formula & symmetry & system & theory & remark & result & expt. \\
\hline
Au2CdGeSe2S2 & P1 & - & rev-vdW-DF2 & - & effective mass of electrons 0.52 m₀ & - \\
Lu$_{2}$Mn$_{3}$NiSi$_{4}$ (lutetium manganese nickel silicide) & C222 & - & PBEsol+DMFT & - & theoretical bandgap energy 0.00 eV & - \\
ordered Al$_{0.25}$In$_{0.75}$P$_{0.75}$Sb$_{0.25}$ & Pm & - & GGA-PBEsol & - & K$_{0}$ 63 GPa & - \\
AlGa3TiO8 & Cm & - & GGA-PBEsol & - & volume per atom 10.9 A^3/atom & - \\
NbV$_{2}$N (niobium vanadium nitride) & C2/m & - & DFT-LDA & - & near-Fermi-level density of states (DOS, window half-width ≈ 0.2 eV) 0.683 states/eV per atom; ⟨v$_{F}$⟩ 3.005 10⁵ m/s & - \\
SrIn$_{2}$O$_{4}$ (strontium indate) & P2$_{1}$/m & - & r²SCAN & - & theoretical bandgap energy 2.71 eV & SrIn2O4 (tunnel structure, Pnma): band gap 3.6 eV \\
intermetallic Ti$_{3}$Cu$_{4}$ & I4/mmm & - & rev-vdW-DF2 & - & near-Fermi-level density of states (DOS, window half-width ≈ 0.2 eV) 0.537 states/eV per atom; spin polarization near the Fermi level 0.10 %; largest single-site spin moment (m$_{max}$) 0.300 μB & ordered moment 0.17 μB (single crystal, for Ti, 5 K, single-crystal neutron diffraction) \\
ordered In$_{0.6}$Ga$_{0.2}$Al$_{0.2}$Sb & R3m & [0001]–[1$\bar{1}$00] shear strain: +1.5% & GGA-PBEsol & - & total energy per atom referenced to zero strain 0.458 meV/atom; shear stress 0.303 GPa & - \\
intermetallic MgHfIrGa & F$\bar{4}$3m & - & N12-SX & - & near-Fermi-level density of states (DOS, window half-width ≈ 0.2 eV) 0.283 states/eV per atom; ⟨v$_{F}$⟩ 5.273 10⁵ m/s & - \\
Ca$_{2}$OS & R$\bar{3}$m & - & DFT-LDA & - & volume per atom 17.0 A^3/atom & - \\
SrPtZn2 & R-3m & - & PET-OMat-S (machine-learned potential) & - & volume per atom 22.5 A^3/atom & - \\
ordered Cs$_{0.5}$K$_{1.5}$AuP & Pm & - & GGA-PBEsol & doubtful & static dielectric constant ε$_{0}$ 14.3 & - \\